How well do first-principles methods describe H4MnAs3NS6 (R3)?

### Lattice constant c
| source | value | notes |
|---|---|---|
| hybrid DFT (HSE06) | 11.36 Å | calculated |
| DFT (r2SCAN) | 11.11 Å | calculated |
| experiment | 10.854 Å | 93 K, diffraction |

### Band gap
| source | value | notes |
|---|---|---|
| TASK | 2.81 eV | calculated |
| r2SCAN+rVV10 | 1.79 eV | calculated |
| DFT (PBEsol) | 0.84 eV | calculated |
| HISS | 3.40 eV | calculated |
| BLYP | 1.35 eV | calculated |
| DFT (r2SCAN) | 1.97 eV | calculated |
| r2SCAN0 | 3.92 eV | calculated |
| PBEsol+DMFT | 2.59 eV | calculated |
| hybrid DFT (HSE06) | 2.97 eV | calculated |
| experiment | 2.08 eV | optical absorption edge |

### Lattice constant a
| source | value | notes |
|---|---|---|
| hybrid DFT (HSE06) | 9.281 Å | calculated |
| DFT (r2SCAN) | 9.263 Å | calculated |
| experiment | 9.187 Å | 93 K, diffraction |

### Volume
| source | value | notes |
|---|---|---|
| hybrid DFT (HSE06) | 18.83 Å³/atom | calculated |
| DFT (PBEsol) | 16.88 Å³/atom | calculated |
| PET-OMat-S (machine-learned potential) | 18.61 Å³/atom | calculated |
| r2SCAN+rVV10 | 17.62 Å³/atom | calculated |
| DFT (r2SCAN) | 18.35 Å³/atom | calculated |
| experiment | 17.63 Å³/atom | 93 K, diffraction |